DFT results

Q: What does PBE give for Ti3Co3GeSi2 (space group P-62m, hexagonal) (uniaxial strain ε = -1% along [1-100])?
A: The lattice constant a is 6.003 Å, the lattice constant c is 3.788 Å, the density is 6.271 g/cm³, the mean distance to the nearest neighbour is 2.411 Å, the shortest distance from Ge to its first shell of neighbours is 2.411 Å and the longest distance from Ge to its first shell of neighbours is 2.674 Å.

Task: estimate the LDA result for AlB2-type CaSi2.
Answer: calculated band gap 0.0 eV
Measurements on CaSi2 (3-layer polytype, R-3m) find a band gap of 0 eV (metallic, no gap).

Q: What does PBEsol give for InGa2N3 (space group P6_3mc, hexagonal)?
A: The volume is 13 Å³ per atom.

Task: estimate the LDA result for In3GaTeSe3 (space group Pm, monoclinic) (-2.25% isotropic strain within the (001) plane).
Answer: hole mass (harmonic mean over directions) 0.174 m_e

Task: estimate the PBEsol result for SnGe4SiN8 (space group Pm).
Answer: volume 13 Å³ per atom

Q: What does PBE+D3(BJ) give for paraguanajuatite (Bi2Se3) ((0001)-plane biaxial strain: +2%, cell clamped out of plane)?
A: The energy relative to the unstrained cell is 7.364 meV/atom and the mean in-plane stress, positive in tension is 2.031 GPa.

Task: estimate the vdW-DF-cx result for YAlO3 (space group R-3c, rhombohedral).
Answer: volume 10 Å³ per atom
In the lab, YAlO3 (P63/mmc) shows a volume of 12.34 Å³/atom (diffraction).

Q: What does SevenNet-l3i5 (machine-learned potential) give for Mn2OS (space group P2_1/m, monoclinic) (remark: doubtful: it relaxed to a cell whose proportions differ from the given one's by over 8%)?
A: The bulk modulus is 58 GPa.

Task: estimate the MACE-MPA-0 (machine-learned potential) result for InAl3O6 (space group R3, rhombohedral) (R3-ordered, unlike-pair fraction 50%).
Answer: volume 10 Å³ per atom

Task: estimate the PBE+D3(BJ) result for W3S5Se (space group Cm).
Answer: lowest optical phonon at the zone centre (negative if imaginary) 131.0 cm⁻¹

Task: estimate the r2SCAN result for TaNbC2 (space group P3m1, trigonal).
Answer: energy of formation -0.6 eV per atom

Q: What does vdW-DF-cx give for Sc3Al2N5 (space group R-3m, rhombohedral) ((0001)-plane biaxial strain: +2.4%, cell clamped out of plane)?
A: The calculated smallest direct gap is 1.675 eV.